[r²SCAN] WCu2Pt (P4/mmm): B0 = 218 GPa
[AM05] AlC2 (P6/mmm), in the unit cell of AlB2: D(E) averaged from about 0.2 eV below to about 0.2 eV above EF = 0.424 states/eV per atom, ⟨vF⟩ = 8.613 10⁵ m/s, intraband plasma frequency ωp (isotropic average) = 11.92 eV, in-plane Drude plasma frequency = 13.24 eV, bare c-axis plasma frequency ωp,c = 8.715 eV, ρ × λ (directional average) = 3.818 10⁻¹⁶ Ω m²
[revTPSS] zinc-blende CdS (F-43m), -3.6% biaxial strain in the (001) plane: cell volume per atom = 25 A^3/atom; vs expt.: unstrained CdS (F-43m): volume 24.81 Å³/atom (diffraction)
[r²SCAN] rock-salt LaS (Fm-3m), -0.8% biaxial strain in the (001) plane: cell volume per atom = 25 A^3/atom; vs expt.: unstrained LaS (Fm-3m): volume 24.24 Å³/atom (diffraction)
[r²SCAN] zinc-blende CdTe (F-43m), -1.5% uniaxial strain along [001]: me* = 0.09 m0; vs expt.: unstrained CdTe (F-43m): electron mass 0.092 m_e (bare mass, polaron effect removed, cyclotron resonance)
[GGA-PBEsol] Al2NP (P-4m2): Debye temperature derived from elastic moduli = 625.7 K
[GW (G₀W₀@PBEsol)] ScCuS2 (P3m1): calculated band gap = 1.7 eV; vs expt.: band gap 2.05 eV (powder, diffuse reflection spectroscopy)
[GW (G₀W₀@PBE)] Ga2AlN3 (P3m1), +3% biaxial strain parallel to (0001): calculated minimum direct band gap = 3.059 eV; vs expt.: Ga2AlN3 (alloy, P63mc): band gap 4.09 eV (film, photoluminescence peak)